Calculated properties

We ran r2SCAN meta-GGA on Ti$_{4}$CN$_{3}$ (R$\bar{3}$m) and found that its spread of the superconducting gap over the Fermi surface in r2SCAN is 44 %, its coherence length without defects in r2SCAN is 94 nm, its London penetration depth without defects in r2SCAN is 39 nm, its product of λ and the phonons' mean square energy in r2SCAN is 1184 meV² and its logarithmic mean energy of the phonons that couple is 36.3 meV.

When Li2CdSnTe4 (I-4) is calculated with r2SCAN meta-GGA, the lattice thermal conductivity along a at 300 K by the Boltzmann equation in r2SCAN is 2.95 W/(m K), the lattice thermal conductivity along b at 300 K by the Boltzmann equation in r2SCAN is 2.95 W/(m K), the lattice thermal conductivity along c at 300 K by the Boltzmann equation in r2SCAN is 3.47 W/(m K), the free path beyond which half of the heat is carried at 300 K by the Boltzmann equation in r2SCAN is 115.8 nm, the mean lattice thermal conductivity with one isotope of each element at 300 K by the Boltzmann equation in r2SCAN is 3.17 W/(m K) and the share of the heat-carrying phonons' scattering that is by four-phonon collisions at 300 K by the Boltzmann equation in r2SCAN is 21.2 %.

We ran r2SCAN+rVV10 on BaY$_{2}$O$_{4}$ (barium yttrium oxide) (Pnma) and found that its electrons' distance to the next band at their edge is 0.67 eV, its holes' least distance to the next band, among the states near their edge is 0.00 eV, its hole mass in the lightest direction is 2.57 mₑ, its hole mass in the heaviest direction is 5.15 mₑ, its distance from the holes' edge to the other spin's is 0.00 eV and its holes' distance to the next band at their edge is 0.04 eV.

When K$_{2}$WO$_{4}$ (potassium wolframate) (C2/m) is calculated with r2SCAN meta-GGA, the density is 4.24 g/cm³, the energy above competing phases is -105 meV/atom and the cohesive energy is 5.38 eV/atom. When it is measured, the density is 4.208 g/cm³ (monoclinic).

We ran r2SCAN meta-GGA on fluorite-type platinum dialuminide and found that its density is 8.06 g/cm³, its energy above competing phases is -32 meV/atom, its cohesive energy is 5.26 eV/atom and its states at Fermi level is 0.38 per eV per atom. Experimentally, it has a density of 7.963 g/cm³ (X-ray).

We ran r2SCAN meta-GGA on wurtzite-kesterite ZnAg$_{2}$SiS$_{4}$ and found that its density is 4.36 g/cm³, its energy above competing phases is -15 meV/atom and its cohesive energy is 3.58 eV/atom. In the lab, ZnAg2SiS4 (Pc) shows a density of 4.366 g/cm³ (monoclinic, calculated from X-ray cell).

When RuGaO$_{4}$ (P2$_{1}$/c) is calculated with HSE06 hybrid DFT, the calculated band gap is 1.71 eV.

We ran DD-r2SCANH on ScAlB$_{2}$O$_{6}$ (R$\bar{3}$) and found that its calculated band gap is 8.13 eV.

We ran r2SCAN, for the best-conducting or the mean polarisation on Hf5Al3N (P63/mcm) (remark: above a zero of ε1 at 1.07 eV that is too damped to count) and found that its energy of the lowest plasmon for the best-conducting or the mean polarisation is 16.36 eV.

We ran r2SCAN+rVV10 on Th$_{5}$Ge$_{4}$Te (Immm) and found that its density is 9.12 g/cm³, its energy above competing phases is 14 meV/atom, its cohesive energy is 6.06 eV/atom and its states at Fermi level is 0.41 per eV per atom.

We ran HSE06 hybrid DFT on Li$_{2}$GeO$_{3}$ (lithium metagermanate) (Cmc2$_{1}$) and found that its volume is 10.6 Å³/atom. Experimentally, Li2GeO3 (Cmc21) has a volume of 10.66 Å³/atom (diffraction).

We ran r2SCANh on Mo$_{2}$O$_{3}$ (dimolybdenum trioxide) (R$\bar{3}$c) and found that its energy of formation is -1.86 eV/atom.

We ran r2SCAN+rVV10 on SnCd$_{2}$SiAs$_{4}$ (I$\bar{4}$) and found that its density is 5.41 g/cm³, its energy above competing phases is 3 meV/atom and its cohesive energy is 3.07 eV/atom.

We ran r2SCAN+rVV10 on Ag$_{4}$TlSe$_{3}$ (P4/mmm) and found that its energy of formation is -0.15 eV/atom.

We ran isotropic Eliashberg theory in PBEsol on ZnPdZr$_{6}$ (I4/mmm) and found that its superconducting temperature by isotropic Eliashberg theory is 0.6 K.

When Co$_{3}$N (tricobalt nitride) (P6$_{3}$22) is calculated with r2SCAN meta-GGA, the shear modulus is 96 GPa and the Young's modulus is 248 GPa.

We ran r2SCAN+U on scheelite-type barium molybdate(VI) and found that its shear modulus is 26 GPa and its Young's modulus is 68 GPa.

When InLa$_{4}$Sb$_{2}$ (I$\bar{4}$2d) is calculated with r2SCAN+rVV10, the shear modulus is 28 GPa and the Young's modulus is 71 GPa.

We ran r2SCAN, from the optical spectrum on Al$_{3}$AgY$_{2}$ (Cm) and found that its plasma energy of the free electrons is 3.32 eV.

When MgAl2O4 spinel (Fd-3m) is calculated with Boltzmann equation in r2SCAN, the share of the lattice thermal conductivity that is tunnelling between modes at 300 K by the Boltzmann equation in r2SCAN is 3.40 %, the ratio of the best direction's lattice thermal conductivity to the worst's at 300 K by the Boltzmann equation in r2SCAN is 1.00, the lattice thermal conductivity in its worst direction at 300 K by the Boltzmann equation in r2SCAN is 35.72 W/(m K), the mean width of the phonons, as a share of their frequency, at 300 K by the Boltzmann equation in r2SCAN is 0.77 % and the mean lattice thermal conductivity in r2SCAN at 300 K is 35.72 W/(m K). Experiment gives it a thermal conductivity of 15.1 W/(m K) (spinel, ceramic).

When Pb$_{2}$P$_{2}$Se$_{6}$ (lead selenohypodiphosphate) (P2$_{1}$/c) (temperature: 300) is calculated with Boltzmann equation in PBEsol, the mean lattice thermal conductivity at 300 K by the Boltzmann equation in PBEsol is 0.41 W/(m K), the lattice thermal conductivity in its worst direction at 300 K by the Boltzmann equation in PBEsol is 0.37 W/(m K), the ratio of the best direction's lattice thermal conductivity to the worst's at 300 K by the Boltzmann equation in PBEsol is 1.29, the mean width of the phonons, as a share of their frequency, at 300 K by the Boltzmann equation in PBEsol is 5.70 % and the share of the lattice thermal conductivity that is tunnelling between modes at 300 K by the Boltzmann equation in PBEsol is 29.40 %.

We ran Boltzmann equation in r2SCAN+rVV10 on rhombohedral ZnIn2S4 (R3m) and found that its share of the lattice thermal conductivity that is tunnelling between modes at 300 K by the Boltzmann equation in r2SCAN is 2.82 %, its ratio of the best direction's lattice thermal conductivity to the worst's at 300 K by the Boltzmann equation in r2SCAN is 3.65, its lattice thermal conductivity in its worst direction at 300 K by the Boltzmann equation in r2SCAN is 1.49 W/(m K), its mean width of the phonons, as a share of their frequency, at 300 K by the Boltzmann equation in r2SCAN is 2.62 % and its mean lattice thermal conductivity at 300 K by the Boltzmann equation in r2SCAN is 4.12 W/(m K).

We ran r2SCAN meta-GGA on Mn$_{3}$AsH (P4/mmm) and found that its bulk modulus is 91 GPa.

When SnGeO4 (P2/c) is calculated with the Bethe-Salpeter equation for an X-ray absorption spectrum (on r2SCAN's bands) (remark: at one of O's 2 sites), the cross-section at the first peak of the O K edge by the Bethe-Salpeter equation is 1.80 Mb.